{"formula": "Gd3N2Br3", "sg": "P21/m, #11", "xc": "r2SCAN+rVV10", "D_calc [g/cc]": 6.48, "cohesion energy [eV per atom]": 5.35}
{"formula": "Na3MnO4", "sg": "Pmn21, #31", "xc": "PBE", "maximum local moment m_max [Bohr magnetons]": 1.39, "magnetisation μ_0M [T]": 0.00, "magnetic energy difference ΔE = E_other − E_FM (lowest-energy other order) [meV per magnetic atom]": 0.0}
{"formula": "LiTl2LuF6", "sg": "Fm-3m", "case": "compare: mixture", "xc": "PBEsol against the same mixture", "PBEsol energy relative to the mixture of competing phases [meV atom⁻¹]": 28}
{"formula": "K2PbO3", "sg": "P63/mcm, #193", "xc": "r²SCAN", "calculated electronic band gap [eV]": 1.69}
{"formula": "ordered inverse spinel Zn2TiO4", "xc": "r²SCAN", "formation energy [eV per atom]": -2.36, "experiment": "formation enthalpy = -1649.8 kJ/mol (tetragonal, 298 K)"}
{"formula": "BaCS3", "sg": "Pnma, #62", "xc": "PBE", "D_calc [g/cc]": 3.13, "signed distance to the hull of all other phases (positive above) [meV atom⁻¹]": 126, "cohesion energy [eV per atom]": 4.53}
{"formula": "KBa4PbGe2", "sg": "I4/mcm, #140", "xc": "r²SCAN", "net magnetic moment μ [μB/atom]": 0.12}
{"formula": "Cu3Si2Te2O13", "sg": "P-1, #2", "xc": "r2SCAN+D4", "calculated E_g (direct) [eV]": 1.69}
{"formula": "Ca3Sb2", "sg": "I-43d", "xc": "r²SCAN", "net magnetic moment μ [μB/atom]": 0.00}
{"formula": "CsCo2ClF5", "sg": "Cc, #9", "xc": "r²SCAN", "D_calc [g/cc]": 4.15, "signed distance to the hull of all other phases (positive above) [meV atom⁻¹]": 43, "cohesion energy [eV per atom]": 4.00, "density of states at the Fermi level [per eV per atom]": 0.36}
{"formula": "SrB4O7", "sg": "Fmm2, #42", "xc": "r²SCAN", "modulus of rigidity [GPa]": 118, "Young's modulus E [GPa]": 285}
{"formula": "Rb5Au3O2", "sg": "Pbam, #55", "xc": "PBE", "formation energy [eV per atom]": -0.72}
{"formula": "YTh2SiN5", "sg": "Pna21, #33", "case": "gap: G0W0, wavelength: 589, thickness: 500", "xc": "r2SCAN with independent particles and G0W0's gap", "polarization anisotropy of the absorption onset [eV]": 0.19, "absorption coefficient at 589 nm [per μm]": 0.00, "photovoltaic efficiency limit for an absorber thickness of 500 nm [%]": 2.9, "IPA optical dielectric constant": 6.99, "ν_d": 15.5}
{"formula": "ZrTaNi2Si2", "sg": "P-62m, #189", "xc": "r²SCAN", "D_calc [g/cc]": 8.77, "signed distance to the hull of all other phases (positive above) [meV atom⁻¹]": 91, "cohesion energy [eV per atom]": 6.12, "density of states at the Fermi level [per eV per atom]": 0.55}
{"formula": "ZrCoAs", "sg": "P63mc, #186", "xc": "r²SCAN", "calculated electronic band gap [eV]": 0.00}
{"formula": "Be6As3P", "sg": "P42/nmc", "xc": "r²SCAN", "D_calc [g/cc]": 3.57, "signed distance to the hull of all other phases (positive above) [meV atom⁻¹]": 4, "cohesion energy [eV per atom]": 3.69}
{"formula": "orthorhombic GdScO3", "xc": "PBE", "net magnetic moment μ [μB/atom]": 0.00}
{"formula": "RbCoZnP2", "sg": "I-4m2, #119", "xc": "r²SCAN", "net magnetic moment μ [μB/atom]": 0.00}
{"formula": "Hg3Ni2Te2F6", "sg": "P-3m1", "xc": "r²SCAN", "D_calc [g/cc]": 7.28, "signed distance to the hull of all other phases (positive above) [meV atom⁻¹]": -6, "cohesion energy [eV per atom]": 3.10}
{"formula": "K3CuO2", "sg": "P42/mnm, #136", "xc": "r²SCAN", "volume [Å3/atom]": 20.9}
{"formula": "Gd6FeTe2", "sg": "P-62m, #189", "xc": "r²SCAN", "maximum local moment m_max [Bohr magnetons]": 7.47, "magnetisation μ_0M [T]": 2.11, "spin polarization ratio at the Fermi energy (absolute value) [%]": 20, "magnetic energy difference ΔE = E_other − E_FM (lowest-energy other order) [meV per magnetic atom]": -96}
{"formula": "Na2TlLuO4", "sg": "P2/m, #10", "xc": "r²SCAN", "volume [Å3/atom]": 13.3}
{"formula": "LaRhBiSb", "sg": "P4/nmm, #129", "xc": "r²SCAN", "D_calc [g/cc]": 9.02, "signed distance to the hull of all other phases (positive above) [meV atom⁻¹]": 32, "cohesion energy [eV per atom]": 4.44, "density of states at the Fermi level [per eV per atom]": 0.60}
{"formula": "RbCdAs", "sg": "P63/mmc", "xc": "HSEsol", "net magnetic moment μ [μB/atom]": 0.00}
{"formula": "PrThAsSe", "sg": "R3m, #160", "xc": "r2SCAN+rVV10", "modulus of rigidity [GPa]": 40, "Young's modulus E [GPa]": 105}
{"formula": "K2Cu2TiS4", "sg": "P42/mcm, #132", "xc": "HSEsol", "net magnetic moment μ [μB/atom]": 0.00}
{"formula": "RbGeCl3", "sg": "R3c, #161", "xc": "HSE06", "calculated E_g (direct) [eV]": 2.70, "experiment": "RbGeCl3 (P21/m): optical gap = 3.9 eV (powder, UV-visible absorption edge)"}
{"formula": "CoAu2CrO4", "sg": "P-3m1", "xc": "r2SCAN+U", "net magnetic moment μ [μB/atom]": 0.00}
{"formula": "Cu(NO3)2", "sg": "P-1, #2", "xc": "PBEsol", "formation energy [eV per atom]": -0.44, "experiment": "Cu(NO3)2 (phase not stated): formation enthalpy = -73.4 kcal/mol (298 K)"}
{"formula": "Cu3Mg5O8", "sg": "Pccm, #49", "xc": "a study of an altermagnet's splitting in HSE06 (with r2SCAN's k-mesh correction)", "remark": "from a coarse k-mesh", "mean altermagnetic spin-splitting energy calculated with the HSE06 hybrid functional [eV]": 0.019}
{"formula": "CoCrO3", "sg": "R-3, #148", "xc": "r2SCAN+U", "formation energy [eV per atom]": -1.77}
{"formula": "B11 TiAg", "xc": "r²SCAN", "volume [Å3/atom]": 17.1, "experiment": "TiAg (P4/mmm): volume = 17.17 Å³/atom (diffraction)"}